Calculated properties

When a film with its surfaces parallel to the (001) planes of ytterbium telluride (YbTe) (thickness ~12 Å, Pb replacing the outermost Yb atoms) is calculated with DFT (r2SCAN) (remark: 4f levels left out), the calculated smallest direct gap is 1.174 eV. We ran PBE0 on titanium dioxide-II [Pbcn] and found that its calculated smallest direct gap is 5.034 eV. Measurements on TiO2 (anatase, I41/amd) find a smallest direct gap of 3.5 eV. We ran SCAN on rock-salt yttrium nitride(001) surface [Fm-3m] (17.2 Å thick layer) and found that its calculated smallest direct gap is 0.577 eV. As measured, bulk YN (Fm-3m) has a smallest direct gap of 1.45 eV (powder, optical absorption edge). We ran DFT (r2SCAN) on rock-salt silver chloride and found that its calculated smallest direct gap is 3.751 eV. Experiment gives it a smallest direct gap of 5.15 eV (single crystal, direct transition at zone centre). We ran optB86b-vdW on a sheet of tetragonal BiOBr [P4/nmm] (1 layer) and found that its calculated smallest direct gap is 2.898 eV. Measurements on bulk BiOBr (P4/nmm) find a smallest direct gap of 3.0 eV (293 K, optical absorption). We ran r2SCAN+D4 on a nanosheet of rhombohedral BiAsSeTe2 [R3m] (3L) and found that its calculated smallest direct gap is 0.451 eV. We ran hybrid DFT (HSE06) on the (11-20) surface of delafossite AgRhO2 [R-3m] (9.3 Å film) and found that its calculated smallest direct gap is 1.341 eV. We ran DFT (PBE) on Sc2InN3 [P-3m1] and found that its calculated smallest direct gap is 2.141 eV.